Simulation summary

According to PBEsol, InAl2As2Sb in P3m1, trigonal (cell parameters taken from GaAl2As2Sb) has a mean distance to the closest neighbouring atom of 2.461 angstrom and an average of the 4 shortest interatomic distances from the In site of 2.602 angstrom.

According to PBEsol, phenacite-type trigermanium tetranitride (-3.6% (0001) biaxial strain) has a lattice parameter a of 7.767 angstrom, a c of 3.147 angstrom, a D_calc of 5.533 g/cm3, a mean distance to the closest neighbouring atom of 1.804 angstrom, a shortest N–neighbor distance in the first coordination shell of 1.794 angstrom and a distance from nitrogen to the furthest atom in its first coordination sphere of 1.825 angstrom. In the lab, unstrained Ge3N4 (P63/m) shows a = 8.038, c = 3.074 Å (powder). In the lab, unstrained Ge3N4 (hexagonal) shows a density of 5.25 g/cm³ (powder, 298 K).

At the LDA level, SrPbAsI in Pmm2, orthorhombic shows a volume of 42.7 Å3/atom.

At the MACE-MPA-0 (machine-learned potential) level, KLaHf2O6 in P4/mmm, tetragonal (remark: without LO-TO splitting) shows a highest Γ-point phonon frequency of 769 cm^-1.

At the PBE level, SrCaSn2O6 in I-42m, tetragonal (remark: doubtful: it includes the strain energy of another functional's geometry) shows an E_form of -2.04 eV/atom.

At the PBE level, a 2D sheet of SbVC2 (remark: doubtful) shows an electron affinity of 5.25 eV.

According to r²SCAN+D3(BJ), Nb3AlC2 in P63/mmc, hexagonal (+1% (0001) biaxial strain) has a theoretical band gap of 0.00 eV.

At the PBEsol level, Cs4Au6S5 in P31m, trigonal (uniaxial strain ∥ [11-20]: -0.5%) shows a volume of 32.0 Å3/atom. In the lab, unstrained Cs4Au6S5 (P31m) shows a volume of 32.04 Å³/atom (diffraction).

According to PBEsol, TiNb2N3 in P-3m1, trigonal (cell parameters taken from HfNb2N3) has a mean distance to the closest neighbouring atom of 2.198 angstrom and an average of the 6 shortest interatomic distances from the Ti site of 2.167 angstrom.

At the PBEsol level, Ag8S in F-43m, cubic shows a density of states within about 0.2 eV of the Fermi energy of 0.183 states/eV per atom and a total-energy difference E − E_Immm of 120.5 meV atom⁻¹.

According to PBEsol, CdHg2STe2 in P3m1, trigonal has a volume of 31.3 Å3/atom.

At the GFN1-xTB (tight binding) level, Ga5ScN6 in R3, rhombohedral shows a GH of 42.01 GPa, a VRH-averaged elastic modulus E of 110.8 GPa, an elastic stiffness constant C11 of 166.2 GPa, an elastic stiffness constant C12 of 77.42 GPa, an elastic stiffness constant C13 of 61.36 GPa and an elastic stiffness constant C33 of 187.7 GPa.